Calculated properties

According to DFT (PBEsol), BaCClNS (#11) (+3% uniaxial strain along [010]) has a calculated smallest direct gap of 4.214 eV.
At the LDA (VWN) level, wurtzite BN shows a calculated smallest direct gap of 8.109 eV. When BN (hexagonal (layered), P63/mmc) is measured, the smallest direct gap is 6.42 eV (film, 300 K, photocurrent excitation spectroscopy).
At the DFT-LDA level, S₄Se₂Sn₃ (#164) (+1.5% biaxial strain in the (0001) plane) shows a calculated smallest direct gap of 0.756 eV.
According to DFT-LDA, CsCl-type ClTl has a calculated smallest direct gap of 1.582 eV. In the lab, it shows a smallest direct gap of 3.42 eV.
According to DFT (PBEsol), InScO3 (C2/m) has a calculated smallest direct gap of 2.723 eV.
According to HSE06@PBE, Ga2AlN3 (Cm) (+1.5% biaxial strain in the (001) plane) has a calculated smallest direct gap of 3.688 eV. When Ga2AlN3 (alloy, P63mc) is measured, the band gap is 4.09 eV (film, photoluminescence peak).
According to HSE06@PBE, R-Nb₂O₅ (#12) (-1% uniaxial strain along [100]) has a calculated smallest direct gap of 4.921 eV. Measurements on unstrained Nb2O5 (orthorhombic, Pbam) find a band gap of 3.5 eV.
At the GLLB-SC level, CaCl₄Sn (#129) (at 2 GPa) shows a calculated smallest direct gap of 5.002 eV.
At the SCAN level, GeS (#160) shows a calculated smallest direct gap of 0.535 eV. Experimentally, GeS (Pnma) has a smallest direct gap of 1.59 eV (single crystal, 295 K, photoreflectance).
At the B3LYP level, NaCl-type IRb (at 1 GPa) shows a calculated smallest direct gap of 5.292 eV. In experiments on IRb (rocksalt, Fm-3m) at ambient pressure, the band gap is 6.1 eV.
According to DFT (PBEsol), Al₃InN₄ (#12) has a calculated smallest direct gap of 2.855 eV.
According to HSE06@PBE, AlInSb₂ (#160) (+0.75% biaxial strain in the (0001) plane) has a calculated smallest direct gap of 1.016 eV.
According to HSE06@PBE, BaHf₂O₆Pb (#25) has a calculated smallest direct gap of 4.975 eV.
At the HSE06@PBE level, AgI₃K₂ (#164) shows a calculated smallest direct gap of 3.613 eV.
According to HSE06 hybrid DFT, BLiS₂ (#156) has a calculated smallest direct gap of 2.280 eV.
At the GW (G0W0 from PBEsol) level, O3-type CoNaO₂ shows a calculated smallest direct gap of 1.802 eV.
According to MS2, TiSiN2O (Cc) (at 4 GPa) has a calculated smallest direct gap of 2.969 eV.
According to DFT-LDA, CGe (#194) has a calculated smallest direct gap of 0.412 eV.
According to r²SCAN+D3(BJ), SeZn (on the lattice of ZnS) has a calculated smallest direct gap of 2.668 eV. In experiments on unstrained SeZn (wurtzite, P63mc), the band gap is 2.8 eV.
At the DFT (PBE) level, orthorhombic ZnGeN2 (Pna21) (+1% biaxial strain in the (001) plane) shows a calculated smallest direct gap of 1.600 eV. When unstrained ZnGeN2 (Pna21) is measured, the band gap is 3.4 eV (photoluminescence).
According to r²SCANh, InGaScAlO6 (Cm) has a calculated smallest direct gap of 4.039 eV.
At the DFT (PBE) level, pyrite-type SnO2 (Pa-3) (-2% biaxial strain in the (111) plane) shows a calculated smallest direct gap of 0.807 eV. In experiments on unstrained SnO2 (P42/mnm), the band gap is 3.6 eV (300 K, optical).
According to PBEsol+D3, Ba₆GaN₅ (#193) has a calculated smallest direct gap of 0.246 eV.
According to GLLB-SC, PbMg3Se2Te2 (Cm) has a calculated smallest direct gap of 3.414 eV.
At the HSE06@PBE level, GeSi₉ (#8) shows a calculated smallest direct gap of 1.516 eV.
At the HSE06 hybrid DFT level, MgS₄Zn₃ (#156) (+1.5% biaxial strain in the (0001) plane) shows a calculated smallest direct gap of 3.501 eV. Experimentally, Zn0.75Mg0.25S (alloy, P63mc) has a band gap of 3.95 eV (film, 300 K, optical transmission).
At the GLLB-SC level, HfLi₈O₆ (#148) (+1.5% biaxial strain in the (0001) plane) shows a calculated smallest direct gap of 8.885 eV.
At the PBE+D3(BJ) level, GaInSSe (#187) (+1.5% biaxial strain in the (0001) plane) shows a calculated smallest direct gap of 0.313 eV.
According to vdW-DF, BaPbZr2O6 (Pmm2) (+3% uniaxial strain along [001]) has a calculated smallest direct gap of 3.523 eV.
According to DFT-LDA, NbO₁₀Ta₂V (#38) has a calculated smallest direct gap of 1.927 eV.
At the DFT (PBEsol) level, TiGeO4 (F-43m) shows a calculated smallest direct gap of 4.451 eV.
At the HSE06@PBE level, HfGeO4 (I41/a) (+4.5% shear strain between [100] and [001]) shows a calculated smallest direct gap of 6.331 eV.